First-principles data

Ba2SiSe3S (space group P21) by HSE06 → computed energy band gap 3.6 eV
NiCrTiS4 (space group Imma) by r2SCANh → computed energy band gap 0.0 eV
Mn3Al (space group I4/mmm) by the RPA on the volume (on r2SCAN's orbitals) → V_0 (RPA) 13.02 Å³ per atom
BiInTe (space group R-3m) by r2SCAN+rVV10 → shear modulus 14 GPa, E-modulus 35 GPa
Hg4CdTe5 (space group P3m1) by r2SCAN+rVV10 → magnetic moment 0.0 μB/atom
Sr2Mn2O5 (space group Pbam) by HSE06 → computed energy band gap 3.1 eV
Cu2Al2Se3S (space group C2) by r2SCAN → formation energy per atom -0.8 eV per atom
SrWN3 (space group C2/m) by HSE06 → computed energy band gap 0.6 eV
(10-1)-oriented Th2OsSn surface (space group P21/m) by r2SCAN+rVV10 → WF 3.0 eV
(100)-oriented MnCoSi2 surface (space group P21) by r2SCAN → surface energy σ 1.9 J m⁻²
PdSn (space group Pnma) by the RPA on the bulk modulus (on r2SCAN's orbitals) → B_0 (RPA) 117 GPa
hexagonal Mg3BN3 by r2SCAN+rVV10 → bulk modulus 110 GPa
B2 CaCd by the RPA on formation and cohesion (on r2SCAN's orbitals) → cohesive energy in the random-phase approximation 1.58 eV per atom, RPA energy of formation ΔE_f -0.294 eV per atom
Li2InAlS4 (space group I-4) by r2SCAN → shear modulus 21 GPa, E-modulus 54 GPa
MnFeSi2 (space group P21), (102) surface by r2SCAN → WF 4.5 eV
SrCaO2 (space group P4/mmm) by diffusion Monte Carlo on cohesion (with LDA's fixed nodes) → DMC cohesive energy 5.30 eV per atom
RbCrV2O7 (space group P2/c) by r2SCAN → bulk modulus 70 GPa
(10-13)-oriented ω-WB2 surface by r2SCAN → surface energy σ 2.5 J m⁻²
Mg3FeO4 (space group C2/m), gap: HSE06, wavelength: 589, thickness: 500 by r2SCAN+U with independent particles and HSE06's gap, at 589 nm → refractive index at 589 nm (for photon energies below the direct gap) 1.85, birefringence at 589 nm (if below the direct band gap) 0.017
BiMnVO5 (space group P21/c) by r2SCAN+U → shear modulus 35 GPa, E-modulus 90 GPa
V6NiGa (space group Pm-3) by r2SCAN → formation energy per atom -0.2 eV per atom
Ge2SeS (space group Pmc21) by HSE06 → computed direct band gap 1.61 eV [expt.: Ge2SeS (alloy, Pnma): smallest direct gap 1.38 eV (polarised absorption and photoreflectance)]
BaVSi2O7 (space group Cmcm) by r2SCAN+U → computed direct band gap 2.81 eV
Li4SeO5 (space group C2/c) by G0W0 with the Bethe-Salpeter equation (from r2SCAN) (remark: estimated for the indirect exciton, with the direct one at 5.05 eV) → computed G0W0+BSE optical gap 4.92 eV